Computed values

Q: What does RPBE give for the (0001) LiGdCu2Sb2 surface (P-3m1, trigonal)?
A: The energy of hydrogen adsorption with the revised Perdew–Burke–Ernzerhof (RPBE) functional is 0.53 eV, the energy of sulfur adsorption with the revised Perdew–Burke–Ernzerhof (RPBE) functional is -0.41 eV and the difference in energy of adsorption (H minus S) at the GGA-RPBE level is 0.94 eV.

Task: estimate the r2SCAN result for the (103) TaVW surface (P4/nmm, tetragonal).
Answer: WF 4.86 eV

Task: estimate the r²SCAN+rVV10 result for Ca2V3O8 (C2/m).
Answer: E_f -2.97 eV per atom

Q: What does r2SCAN give for a neutral missing N atom (VN) in HfTa5N6 (P-62m, hexagonal)?
A: The ΔM_tot per vacancy is 0.00 μ_B.

Task: estimate the r2SCAN result for the (110) surface of Ca4Al2Si2O11 (C2).
Answer: surface energy per unit area 1.40 J/m2

Q: What does r2SCAN give for the (0001) Bi15Sc16MoS48 surface (R3, rhombohedral)?
A: The surface energy per unit area is 0.49 J/m2.

Q: What does r2SCAN give for the (010) Sc(TeO3)F surface (P2_1/m, monoclinic)?
A: The surface energy per unit area is 0.48 J/m2.

Q: What does r2SCAN give for interstitial Cl in Sc2Rh6P (Fm-3m)?
A: The binding energy (BE) of one additional Cl atom is -2.41 eV, the effective volume of one added chlorine atom is 18.3 Å3 and the difference in total cell magnetic moment (with minus without one interstitial Cl atom) is 0.00 μ_B.

Task: estimate the r²SCAN+rVV10 result for KCdSb (P6_3/mmc, hexagonal).
Answer: ρ 4.53 g/cm^3, E_hull (compound itself excluded from the hull) 28 meV/atom and atomisation energy per atom 2.17 eV per atom

Task: estimate the r2SCAN result for Rh4Zn3Sb (I4/mmm, tetragonal).
Answer: net magnetic moment μ 0.00 Bohr magnetons per atom

Q: What does the study of a defect (r²SCAN+rVV10, against HSE06's band edges) give for interstitial Li (Li_i) in monoclinic GaTe (C2/m, monoclinic)?
A: The formation energy of the defect with the Fermi level at mid-gap, under growth conditions that favour it is 0.77 eV and the interstitial E_f at EF = Eg/2 (elemental chemical potential) is -0.58 eV.

Q: What does RPBE give for the (11-3) CaPd3Sn2 surface (C2/m, monoclinic)?
A: The energy of carbon adsorption with the revised Perdew–Burke–Ernzerhof (RPBE) functional is 3.178 eV, the adsorption energy of CH3 calculated with the RPBE functional is 0.78 eV and the RPBE adsorption energy of C relative to that of CH3 is 2.40 eV.

Task: estimate the r²SCAN, against HSE06's band edges result for interstitial H (H_i) in CuIn2AsS2 (I-4m2, tetragonal).
Answer: formation energy of interstitial H⁺ with the Fermi level at the valence band maximum 0.73 eV

Task: estimate the PBEsol result for TiCo (Pm-3m).
Answer: E_f -0.40 eV per atom
As measured, TiCo (Pm-3m) has a formation enthalpy of -82.6 kJ/mol, or -0.428 eV/atom (298 K, direct synthesis calorimetry).

Q: What does derived from HSE06, and from the study of doping limits (r²SCAN, against HSE06's band edges) give for In2S3 (P6_1, hexagonal)?
A: The energy span from the hole-doping limit to the electron-doping limit is 1.90 eV.

Task: estimate the r2SCAN result for the (221) surface of Ti3GaC4 (Pm-3m).
Answer: surface energy per unit area 1.37 J/m2